Sc3Cu2Ge4 (C2/m)
functional: r2SCAN
Im ε_inter at ħω = 3 eV: 17
Im ε_inter at ħω = 5 eV: 9.8

V2Mn (I4/mmm)
functional: r2SCAN
absorption cross section per particle volume (C_abs/V) for a small sphere immersed in water, 400 to 700 nm: 8.3 μm²/μm³
absorption cross section per particle volume (C_abs/V) for a small sphere immersed in water, 700 to 1350 nm: 3.8 μm²/μm³

Na3Ti2VTe6 (C2/m, No. 12)
functional: r2SCAN+rVV10 shifted to the HSE06 gap
calculated onset–gap separation (E_onset − E_gap): 0.25 eV
threshold energy for direct absorption of 10 per micrometer: 1.06 eV
α_dir(589 nm): 17 per μm
η_max of an ideal 0.5 μm thick solar cell (direct transitions only): 9.9 %

FrNi(SeO4)2 (P-1, No. 2)
functional: r2SCAN+U
energy above the convex hull: 58 meV atom⁻¹
volumetric mass density: 4.79 g/cm3
ΔH_f (incl. SOC): -1.019 eV per atom

Fr2SeBr4 (I4/mmm, No. 139)
functional: HSE06
calculated E_g (direct): 2.97 eV
calculated E_g^SOC: 2.91 eV
calculated spin-orbit-corrected direct band-gap energy: 2.95 eV

Sc6ZnGa5 (Cmmm, No. 65)
functional: r2SCAN
distance between the nearest scandium and gallium atoms: 2.85 Å
distance between the nearest scandium and zinc atoms: 2.89 Å

Ba8Bi5Te (I-4)
functional: r2SCAN+rVV10
average Bader charge of Ba: 1.25 e
average Bader charge of Bi: -1.71 e
average Bader charge of Te: -1.45 e

La3PdN (Pnma, No. 62)
functional: r2SCAN
colour parameter L*: 73
a*: -1
CIELAB b*: 13
C* value in CIELAB color space: 14

Fe19GaN5 (P4/m, No. 83)
functional: r2SCAN
Fe 3d projected DOS at the Fermi level (states/eV per Fe atom): 0.61
Ga 4s projected DOS at the Fermi level (states/eV per Ga atom): 0.14
Ga 4p projected DOS at the Fermi level (states/eV per Ga atom): 0.11
N 2p projected DOS at the Fermi level (states/eV per N atom): 0.084

Y3CoGa3Ge2 (P-62m, No. 189)
functional: r2SCAN
net magnetization: 0.00 Bohr magnetons per atom

La3RuGa3Ge2 (P-62m, No. 189)
functional: r2SCAN
electron occupation of the 4p subshell per germanium atom: 2.8
centre of gravity of the occupied Ge 4p states with respect to the Fermi energy: -2.06 eV

BaCaLaBiO6 (P-1, No. 2)
functional: r2SCAN
distance between the nearest bismuth and oxygen atoms: 2.09 Å
distance between the nearest lanthanum and oxygen atoms: 2.33 Å
distance between the nearest calcium and oxygen atoms: 2.35 Å
distance between the nearest barium and oxygen atoms: 2.63 Å

indium monosulfide (Pnnm, No. 58)
functional: GW (G0W0@r2SCAN)
calculated E_g (direct): 2.68 eV
spectral weight of the quasiparticle peak at the VBM: 0.76
spectral weight of the quasiparticle peak at the CBM: 0.79
calculated E_g^SOC: 2.37 eV
calculated spin-orbit-corrected direct band-gap energy: 2.68 eV
expt.: smallest direct gap = 2.58 eV (orthorhombic, single crystal, 10 K, optical absorption), band gap = 1.9 eV (single crystal, 300 K, optical measurements)

KIrF5 (C2/c, No. 15)
functional: r2SCAN
calculated E_g (direct): 0.90 eV

Li2PaUO6 (R-3)
functional: r2SCAN
effective mass of electrons in the (001) plane: 7.2 m₀
m_e*[001]: 5.2 m₀

TlMnAsI6 (P312, No. 149)
functional: r2SCAN+U+rVV10
average Bader charge of Tl: 0.61 e
average Bader charge of Mn: 1.21 e
average Bader charge of As: 0.67 e
average Bader charge of I: -0.42 e